Calculated properties

GW (G0W0 from PBEsol) predicts that monoclinic ordered BaI0.5Cl1.5 (space group Cm) has a calculated E_g of 6.07 eV. evGW@r2SCAN predicts that tetragonal Sr2ZnSe2F2 (space group P-4m2) (cell parameters taken from Sr2ZnTe2F2) has a calculated E_g of 3.45 eV. DFT-r2SCAN gives tetragonal LuMgNO (space group P4/mmm) (under biaxial strain of +1% in the (110) plane) a calculated E_g of 1.29 eV. DFT (LDA) predicts that rhombohedral GaTlF6 (space group R-3) has a calculated E_g of 2.70 eV. DFT (LDA) predicts that cubic CaPdCu4 (space group F-43m) has a calculated E_g of 0.00 eV. DFT-r2SCAN predicts that tetragonal CsZnTlF4 (space group I4mm) (+3% uniaxial deformation along [001], cell otherwise fixed) has a calculated E_g of 4.56 eV. DFT-HSE06 gives tetragonal KMgSb (space group P4/nmm) a calculated E_g of 1.88 eV. DD-RSH-CAM gives trigonal ordered Hg0.25Zn0.75S0.75Se0.25 (space group P3m1) a calculated E_g of 2.33 eV. M08-SO predicts that monoclinic Na3GaP2O8 (space group C2/m) has a calculated E_g of 9.16 eV. DFT-PBEsol predicts that rhombohedral MgLu2GeO6 (space group R3) (under biaxial strain of +2.4% in the (0001) plane) has a calculated E_g of 3.69 eV. vdW-DF3-opt2 gives AgCd2GaS4 (space group I-42m) a calculated E_g of 0.81 eV. In experiments on AgCd2GaS4 (Pmn21), the band gap is 2.28 eV (single crystal, 297 K, optical absorption edge). DFT (LDA) predicts that Al (space group Cmcm) has a calculated E_g of 0.00 eV. In the lab, Al (Fm-3m) shows a band gap of 0 eV (a metal, no gap). GW (G0W0 from PBEsol) predicts that tetragonal ZnO (space group P42/mnm) (+0.8% [001] uniaxial strain) has a calculated E_g of 2.21 eV. When unstrained ZnO (wurtzite, P63mc) is measured, the band gap is 3.4 eV (300 K). HISS gives Y2AlSi2 (space group Immm) (-1% biaxial strain in the (001) plane) a calculated E_g of 0.00 eV. HISS gives tetragonal MnAu4 (space group I4/m) a calculated E_g of 0.00 eV. DFT-HSE06 gives tetragonal CuIn3N2S2 (space group P-4m2) a calculated E_g of 0.21 eV. DFT-r2SCAN gives tetragonal CoRu2Cu (space group P4/mmm) a calculated E_g of 0.00 eV. DFT (LDA) predicts that HfRuIrAl (space group F-43m) has a calculated E_g of 0.00 eV. HSE06+D3(BJ) predicts that 1T-NbTe2 (space group P-3m1) (-1.5% uniaxial strain along [1-100]) has a calculated E_g of 0.00 eV. In experiments on unstrained NbTe2 (C2/m), the band gap is 0 eV (a metal, no gap). r2SCAN50 predicts that monoclinic ordered In0.75Ga0.25P0.75As0.25 (space group Pm) (under biaxial strain of -2.25% in the (001) plane) has a calculated E_g of 3.56 eV. DFT-HSE06 predicts that hexagonal La2CuSi3 (space group P-6m2) has a calculated E_g of 0.00 eV. DFT-PBEsol predicts that tetragonal PdCuZn (space group I4mm) (cell parameters taken from PdAuZn) has a calculated E_g of 0.00 eV. r2SCAN+rVV10 gives CdCN2 (space group R-3m) (+0.75% uniaxial strain along [11-20]) a calculated E_g of 2.73 eV. r2SCAN-L predicts that tetragonal ZrO (space group P4/nmm) has a calculated E_g of 0.00 eV.